Q: What does r²SCAN give for a neutral yttrium vacancy in Mg5LaY2 [I4/mmm] (40-atom cell)?
A: The average outward displacement of the defect's nearest neighbors is -0.096 Å and the greatest distance moved by any host atom is 0.378 Å.

Q: What does PBEsol+SOC give for niobium pentoxide [C2/m] (remark: doubtful: a label or description may not fit the structure that was computed)?
A: The electron band mass is 0.72 m_0.
When Nb2O5 (phase not stated) is measured, the electron mass is 3 m_e (density-of-states).

Task: estimate the PBEsol+DMFT result for MnCo4Ga5 [P4/mmm].
Answer: largest long-lived d-shell local moment in the paramagnetic state 2.364 μB and largest instantaneous d-electron local moment 2.855 μB

Task: estimate the SevenNet-l3i5 (machine-learned potential) result for Li6VSbO8 [P2].
Answer: GH 45.75 GPa, isotropic Young's modulus in the Voigt–Reuss–Hill (VRH) scheme 115.0 GPa, maximum zone-centre vibrational frequency of the computational cell 742.2 cm-1, mixing enthalpy with respect to P2/c Li3VO4 and P2/c Li3SbO4 8.974 meV per atom, Poisson's ratio (Voigt–Reuss–Hill average) 0.257 and longitudinal acoustic velocity (polycrystalline average) 6.072 km s⁻¹

Q: What does MS-PBEl give for the YB2C (010) surface [Pbam] (6.8 Å film)?
A: The work function φ is 3.11 eV.

Q: What does GGA-PBEsol give for the neutral oxygen self-interstitial in CoPdO3 [R-3] (40-atom cell)?
A: The density of electronic states g(E) within roughly 0.4 eV on either side of the Fermi level is 0.636 states/eV per atom.

Q: What does DD-r2SCANH give for a neutral Ge vacancy in GeAl2O4 [Ama2] (42-atom cell)?
A: The calculated energy gap between occupied and unoccupied states is 3.513 eV, the total spin moment ms of the cell is 0.000 μB and the largest local magnetic moment (spin contribution) is 0.184 μB.

Task: estimate the HSE result for the tetragonal germanium phosphide (110) surface [I4mm] (7.5 Å film).
Answer: calculated band gap 0.00 eV
As measured, bulk GeP (C2/m) has a band gap of 0.9 eV.